Calculated properties

| formula | symmetry | case | functional | remark | result | experimental value |
|---|---|---|---|---|---|---|
| Ge1 Si2 | I4₁/amd, no. 141 | under biaxial strain of +1.6% in the (001) plane | HSE06 | - | computed minimum direct energy gap 0.811 eV | - |
| Al1 O1 Sc3 | Pm-3m, no. 221 | - | HSE06 | doubtful: it includes the strain energy of another functional's geometry | formation energy per atom -1.50 eV atom⁻¹ | - |
| Ge2 Ni1 | Pnnm, no. 58 | - | HSE06 | without LO-TO splitting | highest-frequency Γ mode without LO–TO splitting 276 1/cm | - |
| ordered Ta₃Te₁.₅S₀.₅ | Amm2, no. 38 | uniaxial strain ∥ [010]: -1% | rVV10 | without LO-TO splitting | highest-frequency Γ mode without LO–TO splitting 285 1/cm | - |
| InAl3Ga3P4Sb3 | Cm | +3% biaxial strain in the (001) plane | HSE06 | - | unit-cell edge length a 14.10 Å; cell length b 4.223 Å; unit cell dimension c 11.99 Å; calculated density 4.174 g cm⁻³; avg. NN distance rNN 2.470 Å; minimum first-shell coordination distance d_min of Ga 2.402 Å | - |
| MgSeO4 | I-4 | - | SevenNet-l3i5+D3(BJ) (machine-learned potential) | - | volume per atom 18.3 Å^3/atom | - |
| La4 O9 Y2 | P3m1, no. 156 | - | r²SCAN | - | formation energy per atom -3.71 eV atom⁻¹ | - |
| WMoCuAl9 | P312 | - | r2SCAN+SOC | - | volume per atom 14.9 Å^3/atom | - |
| LiLaNBr | R3m | - | GGA-PBEsol | without LO-TO splitting | highest-frequency Γ mode without LO–TO splitting 596 1/cm | - |
| antiperovskite Mn₃ZnN | Pm-3m, no. 221 | - | r2SCAN+SOC | - | net magnetization 2.06 μB per atom | - |
| AgGaSnSe4 | I-4 | - | WC | - | volume per atom 26.9 Å^3/atom | - |
| As1 Ba1 I1 Se2 Sr3 | Pm, no. 6 | - | HSE06 | - | formation energy per atom -1.90 eV atom⁻¹ | - |
| L10 CoPt | - | - | GGA-PBEsol | - | volume per atom 12.9 Å^3/atom | volume 13.34 Å³/atom (diffraction) |
| Sn3GeS2Se6 | P3m1 | +2.4% uniaxial strain along [1-100] | HSE06+D3(BJ) | - | computed bandgap energy 0.64 eV | - |
| ordered Cs₀.₅Na₀.₅AgSe | P-3m1, no. 164 | - | r²SCAN | - | formation energy per atom -0.78 eV atom⁻¹ | - |
| Ge2 In1 Sc1 Se5 | P3m1, no. 156 | - | LDA | - | formation energy per atom -0.72 eV atom⁻¹ | - |
| PrIrPt | Imma | -3% uniaxial strain along [100] | GGA-PBEsol | - | unit-cell edge length a 5.159 Å; cell length b 5.414 Å; avg. NN distance rNN 2.778 Å; distance from Ir to its farthest first-shell neighbor 2.707 Å | - |
| Mg3 Nb2 O8 | C2/m, no. 12 | - | GGA-PBEsol | - | bulk modulus B 113 GPa | - |
| Y2Au2Te | P-6m2 | - | GGA-PBEsol | without LO-TO splitting | highest-frequency Γ mode without LO–TO splitting 174 1/cm | - |
| As1 In1 O4 | Cmmm, no. 65 | - | HSE06 | - | Γ-point frequency of the computational cell's topmost phonon branch 821.6 1/cm | - |
| Ga1 Se1 Zr1 | P4/nmm, no. 129 | - | LDA | - | N(E) within ~0.2 eV of EF 0.494 states/eV per atom | - |
| Ga1 Mg1 Sc1 | P6₃/mmc, no. 194 | - | PET-OMat-S (machine-learned potential) | without LO-TO splitting | highest-frequency Γ mode without LO–TO splitting 322 1/cm | - |
| L12 FePd₃ | - | - | OFR2 | - | N(E) within ~0.2 eV of EF 0.807 states/eV per atom; mean Fermi velocity ⟨vF⟩ 3.279 10⁵ m/s; spin polarization P close to the Fermi level -45.05 %; largest local magnetic moment (spin contribution) 3.312 μ_B | ordered moment 3.1 μB (Cu3Au type, for Fe, atomically ordered, neutron diffraction) |
| Ge6 S3 Sn1 Te4 | Cm, no. 8 | - | PET-MAD-S 1.6 (machine-learned potential) | doubtful: it relaxed to a cell whose proportions differ from the given one's by over 8% | Voigt–Reuss–Hill shear modulus 10.43 GPa; VRH-averaged elastic modulus E 26.36 GPa; Poisson's ratio from the Hill-averaged bulk and shear moduli 0.264; longitudinal sound velocity vl (polycrystalline) 2.538 km/s; polycrystalline transverse sound velocity 1.438 km/s; elastic-constant Debye temperature TD 158.1 K | - |
| ilmenite ZnSnO₃ | - | uniaxial strain ∥ [0001]: +3.6% | WC | - | E_strain 7.416 meV atom⁻¹; uniaxial normal stress (compression negative) 5.750 GPa | - |
| Be2 S5 Sn1 Zn2 | Imm2, no. 44 | - | r²SCAN | - | formation energy per atom -0.86 eV atom⁻¹ | - |
| Ag1 Au4 Ba2 Cd2 Zn1 | C222, no. 21 | - | r²SCAN | - | volume per atom 24.7 Å^3/atom | - |
| Al1 Ga2 N1 P2 | I-4m2, no. 119 | (001) in-plane biaxial strain of -3.6%, no out-of-plane cell relaxation | SCAN0 | - | computed bandgap energy 2.30 eV | - |
| Hf1 Sn2 Ta5 | P-4m2, no. 115 | - | mBEEF | - | N(E) within ~0.4 eV of EF 1.065 states/eV per atom; mixing energy relative to Hf₃Sn and Ta₃Sn in the Pm-3n structure 31.29 meV atom⁻¹ | - |
| Hg2Br3I | Cm | at 0.5 GPa | HSE06+D3 | - | lowest optical-branch frequency at the BZ center (negative for an imaginary mode) 12.18 1/cm | - |
| Ga1 N2 Sn1 Zr4 | P-6m2, no. 187 | - | WC | doubtful: it includes the strain energy of another functional's geometry | formation energy per atom -1.27 eV atom⁻¹ | - |
| Mo2 Ni1 Rh1 | Pmmm, no. 47 | - | PET-OMAD-S (machine-learned potential) | - | bulk modulus B 251 GPa | - |